Calculated properties

HSE run on W2Mo in Cmcm finished: density of electronic states g(E) within roughly 0.2 eV on either side of the Fermi level = 0.369 states/eV per atom
optPBE-vdW run on YIrAl in P-62m finished: density of electronic states g(E) within roughly 0.2 eV on either side of the Fermi level = 0.725 states/eV per atom
r²SCAN run on fct CoPt, under biaxial strain of -2.25% in the (001) plane, other dimensions fixed finished: density of electronic states g(E) within roughly 0.2 eV on either side of the Fermi level = 0.694 states/eV per atom, mean Fermi speed = 4.894 10⁵ m/s, spin polarization P close to the Fermi level = -54.79 %, largest single-site spin moment (m_max) = 2.113 μB, average in-plane normal stress (+ tensile, − compressive) = -14.46 GPa [observed: CoPt (P4/mmm): ordered moment = 1.7 μB (for Co, on a powder)]
WC run on MoRu2B4 in Immm, on the lattice of MoFe2B4 finished: density of electronic states g(E) within roughly 0.2 eV on either side of the Fermi level = 0.508 states/eV per atom